First-principles data

Crystal & Symmetry & Method & Volume [Å^3/atom] & experiment \\
\hline
AlV2O6 & P21 & r2SCAN+U & 10 & - \\
Cd5Al2Te8 & I-4m2 & r2SCAN+rVV10 & 33 & - \\
Zr3SiO8 & I-42m & r2SCAN meta-GGA & 11 & - \\
Mn5O8 & C2/m & r2SCAN+U & 11 & volume 10.42 Å³/atom (diffraction) \\
SmCuAl & P-62m & r2SCAN meta-GGA & 20 & - \\
triclinic Mg2B2O5 & - & HSE06 hybrid DFT & 10 & volume 9.57 Å³/atom (diffraction) \\
LuMn6AlGe5 & P-6m2 & r2SCAN meta-GGA & 15 & - \\
MnIn2F6 & P-1 & r2SCANh & 14 & - \\
SmInS3 & Pmc21 & r2SCAN+rVV10 & 23 & - \\
HfGe2O6 & P-31m & r2SCAN+rVV10 & 10 & - \\
Pd5SbP & P4/mmm & r2SCAN meta-GGA & 16 & - \\
La4Zn2O & I4/mmm & r2SCAN+rVV10 & 27 & - \\
half-Heusler MgNiSb & - & r2SCAN meta-GGA & 18 & - \\
CaCu3Zn2 & P6/mmm & r2SCAN meta-GGA & 16 & - \\
Mg4ZnSe5 & Cmc21 & r2SCAN meta-GGA & 26 & - \\
CaTi3Bi4 & Fmmm & r2SCAN meta-GGA & 24 & - \\
gamma-LiFeO2 & I41/amd & r2SCAN+U & 9 & - \\
LaBi3Ti3O12 & Pc & r2SCAN+rVV10 & 13 & - \\
Ag2MgGeO4 & Pc & r2SCAN meta-GGA & 14 & - \\
Tl2CdSnTe4 & I-42m & r2SCAN meta-GGA & 34 & volume 32.02 Å³/atom (175 K, diffraction) \\
La3InO6 & Cmc21 & r2SCAN meta-GGA & 16 & - \\
MgCuAs & P4/nmm & r2SCAN meta-GGA & 16 & volume 16.31 Å³/atom (diffraction) \\
Bi2O2BrCl & P4mm & r2SCAN+D4 & 20 & - \\
La2GdO3 & P-3m1 & r2SCAN meta-GGA & 16 & - \\